DFT results

[SCC-DFTB (tight binding)] hcp silver, -3% biaxial strain parallel to (0001), zero out-of-plane strain: mean density of states in a window of roughly ±0.2 eV centred on EF = 0.338 states/eV per atom, avg. Fermi velocity vF = 11.50 10⁵ m/s, energy difference ΔE with respect to the unstrained lattice = 26.97 meV/atom, mean in-plane stress (negative in compression) = -7.729 GPa
[EAM (force field)] FeCoPd in P3m1, No. 156: lowest q = 0 optical phonon frequency ν_opt (minus sign if imaginary) = 87.33 cm-1
[SevenNet-0 (machine-learned potential)] Cs2CuAsF6 in P4/mmm (remark: without LO-TO splitting): highest-frequency Γ mode without LO–TO splitting = 378 cm-1
[PET-OMAD-S (machine-learned potential)] Ge7Sn in Pmn21: Hill-averaged shear modulus GH = 33.72 GPa, Hill Young's modulus EH = 84.77 GPa, Voigt-Reuss-Hill Poisson ratio ν_VRH = 0.257, hardness (Vickers, empirical estimate) = 5.092 GPa, longitudinal wave velocity of the polycrystalline aggregate = 4.378 km/s, polycrystalline shear wave velocity = 2.504 km/s
[PBEsol] Cu2CdSnS4 in I-42m, on the lattice of Cu2CdSnSe4: nearest-neighbor distance averaged over all atoms = 2.460 Å, ⟨d⟩ from the S site to its 4 NNs = 2.505 Å
[r2SCAN] barium monogermanide (BaGe) in Cmcm, No. 63: mean density of states in a window of roughly ±0.2 eV centred on EF = 0.253 states/eV per atom
[LDA] In2GeSiO7 in Cm, No. 8: CBM effective mass = 0.30 m_e
[r2SCAN] In3Ga2Al3N8 in Pm: mh* (harmonic average over directions) = 0.532 m_e
[PBEsol] TiO2 in I-42d, on the lattice of SnO2: calculated band gap Eg = 3.51 eV [measured: unstrained TiO2 (anatase, I41/amd): band gap = 3.2 eV]
[r2SCAN] PtCoNi2Si4 in Pm, No. 6 (remark: doubtful: it includes the strain energy of another functional's geometry): formation energy per atom = -0.52 eV/atom
[PBEsol] Ta2V3C5 in P-6m2: calculated band gap Eg = 0.00 eV
[LDA] Cd2SbBr in P3m1, No. 156: formation energy per atom = -0.27 eV/atom
[r2SCAN] SnCd2S3 in I4/mmm, No. 139 (remark: doubtful): mean density of states in a window of roughly ±0.2 eV centred on EF = 0.102 states/eV per atom
[PBE] LiScFe2O4 in P4/mmm, at 8 GPa: volume per atom = 9.6 Å^3/atom
[PBEsol] Pd4SiGe in P-6m2: calculated band gap Eg = 0.00 eV
[PBEsol0] hexagonal gadolinium oxide in P-3m1, No. 164: maximum local spin moment = 6.851 μB
[r2SCAN] Pb3Sn2ZnS6 in P4mm, No. 99, under an applied pressure of 1 GPa: volume strain εV = -2.166 %
[PBE] ordered In0.8Al0.2P in Imm2, No. 44, under an applied pressure of 4 GPa: volume per atom = 23.8 Å^3/atom
[AM05] Pd3Ni4Ge4Si in I4mm, No. 107 (remark: doubtful: it includes the strain energy of another functional's geometry): formation energy per atom = -0.36 eV/atom
[LDA (VWN)] half-Heusler DyPtBi: calculated band gap Eg = 0.00 eV
[PBEsol] Fe3NiB2 in Fmm2, No. 42, [100], [010] shear strain component = +3.6%: nearest-neighbor distance averaged over all atoms = 2.105 Å, shortest center-to-vertex distance in the B coordination polyhedron = 2.083 Å, maximum distance from B to its first-shell neighbors = 2.160 Å
[PBEsol] LiVF3 in R-3, No. 148, (0001)-plane biaxial strain: +1%: net magnetic moment μ = 0.00 μ_B/atom
[r²SCAN+rVV10] Sc4GeTe7 in P-3m1, No. 164: cell parameter a = 4.147 Å, cell length c = 23.86 Å, crystal density = 5.354 g/cm3, nearest-neighbor distance averaged over all atoms = 2.886 Å
[WC] SnSiO4 in Fmmm, at 6 GPa: calculated smallest valence-to-conduction band gap at the same k-point = 2.675 eV
[PET-OMat-S (machine-learned potential)] NbNiCu2 in F-43m: elastic constant C44 = 76.21 GPa, Voigt-Reuss-Hill Poisson ratio ν_VRH = 0.427, longitudinal wave velocity of the polycrystalline aggregate = 4.827 km/s, polycrystalline shear wave velocity = 1.722 km/s, Debye temperature from elastic wave velocities = 246.4 K
[PET-OMAD-S (machine-learned potential)] ordered Ge1.5Si1.5N4 in P-6, No. 174, (0001)-plane biaxial strain: +2.4%: energy difference ΔE with respect to the unstrained lattice = 17.85 meV/atom, mean in-plane stress (negative in compression) = 10.27 GPa
[PBE+D3(BJ)] BiSbTe3 in R3m, No. 160, uniaxial strain ε = +0.75% along [1-100]: energy difference ΔE with respect to the unstrained lattice = 0.259 meV/atom, uniaxial stress (tension positive) = 0.375 GPa
[LDA] PtNiSi in F-43m: formation energy per atom = -0.22 eV/atom
[RPBE] ordered Sn0.5Ge0.25Si0.25 in P3m1, No. 156, under an applied pressure of 3 GPa (remark: without LO-TO splitting): highest-frequency Γ mode without LO–TO splitting = 340 cm-1
[r2SCAN] MnRh3B2C2 in P-6m2, No. 187, uniaxial strain ε = +2.4% along [0001]: mean density of states in a window of roughly ±0.2 eV centred on EF = 0.267 states/eV per atom
[PBE] InPb in Pm-3m, No. 221: mean density of states in a window of roughly ±0.2 eV centred on EF = 0.522 states/eV per atom, avg. Fermi velocity vF = 12.45 10⁵ m/s, elastic constant C11 = 35.56 GPa, elastic constant C12 = 38.36 GPa, elastic constant C44 = 12.17 GPa
[PBEsol+D3(BJ)] BiSbCl3I3 in P3, No. 143: calculated band gap Eg = 2.11 eV